r2SCAN run on Y2Ge [P-3m1] finished: largest atomic moment = 0.08 μB, magnetisation = 0.00 T, size of the spin polarisation at Fermi level = 0.00 %
r²SCAN+rVV10 run on BiAuO(SO4) [P21/c] finished: density = 7.30 g/cm³, energy above competing phases = 115 meV/atom, cohesive energy = 4.11 eV/atom
r2SCAN run on MnAuGe [F-43m] finished: magnetic moment = 1.39 μB per atom
r²SCAN+U run on Mo2NF3 [Amm2] finished: shear modulus = 33 GPa, Young's modulus = 92 GPa
PET-OMat, harmonic, on a structure that the potential relaxed and DFT didn't run on BaHgGe2O6 [P21] finished: lowest optical phonon at Γ (negative if imaginary) by a learned potential = 27 cm⁻¹, highest phonon at Γ without the LO shift by a learned potential = 799 cm⁻¹, lowest phonon among the waves that double the cell (negative if imaginary) by a learned potential = 16 cm⁻¹, top of the phonon spectrum by a learned potential = 814 cm⁻¹
r²SCAN+rVV10 run on ScNbF7 [C2/m] finished: magnetic moment = 0.00 μB per atom
r2SCAN run on Nb10V14GaSn7H2 [Cmmm] finished: volume = 16.1 Å³ per atom
r2SCAN run on NbO(PO4) [Cc] finished: density = 3.76 g/cm³, energy above competing phases = 11 meV/atom, cohesive energy = 6.11 eV/atom
r²SCAN+rVV10 run on Ba4Mn2As2Te3 [I4/mmm] finished: bulk modulus = 42 GPa
r2SCAN run on HfCuAg2 [P4/nmm] finished: volume = 17.0 Å³ per atom
r2SCAN run on Y3ZrP4 [R-3m] finished: volume = 21.6 Å³ per atom
r2SCAN run on GdHf4Fe5 [P4/mmm] finished: density = 11.60 g/cm³, energy above competing phases = 182 meV/atom, cohesive energy = 5.29 eV/atom, states at Fermi level = 0.46 per eV per atom
r2SCAN run on ZrTiCr2Ge2 [P-62m], (0001) surface finished: surface energy = 1.99 J/m²
r2SCAN run on LiNbCrB6 [P6_3/mmc], no spin finished: volume = 8.2 Å³ per atom
r2SCAN run on Cu4Ti3O8 [R-3m] finished: volume = 11.7 Å³ per atom
HSE06 run on Mn3Fe9O16 [P2] finished: largest atomic moment = 4.14 μB, magnetisation = 0.73 T, lead of parallel spins over the best other order = -241 meV per magnetic atom
r2SCAN run on SrCdAlF7 [Pnma] finished: formation energy = -3.57 eV per atom
r2SCAN run on NiZn2Al [Pm] finished: density = 6.79 g/cm³, energy above competing phases = 48 meV/atom, cohesive energy = 3.11 eV/atom, states at Fermi level = 0.34 per eV per atom
r²SCAN+U+rVV10 run on Cu3O2F2 [P2_1/c] (remark: not an altermagnet) finished: spin polarisation of a current along its best direction = 0.00 %, largest altermagnetic splitting = 0.00 eV, mean altermagnetic splitting = 0.000 eV
PBEsol+DMFT at 600 K with a fixed double counting run on Cr3CAs [Cmcm], double counting: fixed, bands: pbesol, kelvin: 600 finished: magnetic ions' share of the states at the poorer edge of the gap by DMFT, taken as 0 if there is no gap or a wide band sets it = 0.00 %
r2SCAN run on Tl2SnCl6 [Fm-3m] finished: shear modulus = 9 GPa, Young's modulus = 23 GPa
r2SCAN run on CuBe2GaS4 [I-4] finished: density = 3.55 g/cm³, energy above competing phases = 16 meV/atom, cohesive energy = 4.22 eV/atom
r2SCAN run on Na9Li4Fe3Zr3Ti5O27 [P3] finished: volume = 11.0 Å³ per atom
r2SCAN run on (1 0 3)-oriented BaFe2As2 surface [I4/mmm] finished: work function = 3.55 eV; vs measured: BaFe2As2 (122-type iron arsenide, I4/mmm): work function = 1.8 eV ((001) face, photoemission spectroscopy)
r2SCAN run on cubic CaTiO3 [Pm-3m], (211) surface (remark: perhaps lowered by a distortion) finished: surface energy = 1.10 J/m²
r²SCAN+U+rVV10 run on TlNiInI6 [P312] finished: density = 5.45 g/cm³, energy above competing phases = 59 meV/atom
r2SCAN run on Li2PtH6 [Fm-3m] finished: density = 4.75 g/cm³, energy above competing phases = -52 meV/atom, cohesive energy = 2.96 eV/atom
r2SCAN run on NiTiMoO6 [Pbcn] finished: magnetic moment = 0.00 μB per atom
r²SCAN+U run on (0 1 1)-oriented Ni3MnFe2O8 surface [Imma] finished: surface energy = 1.73 J/m²
r²SCAN+U run on Li5Co5Fe2Al2O14 [P2/m] finished: largest atomic moment = 3.94 μB, magnetisation = 0.00 T, lead of parallel spins over the best other order = -71 meV per magnetic atom
r2SCAN run on Mn2NbSb [I4/mmm] finished: density = 7.83 g/cm³, energy above competing phases = 163 meV/atom, cohesive energy = 3.91 eV/atom, states at Fermi level = 0.51 per eV per atom
r²SCANh run on Mg2TaN3 [Fddd] finished: formation energy = -1.34 eV per atom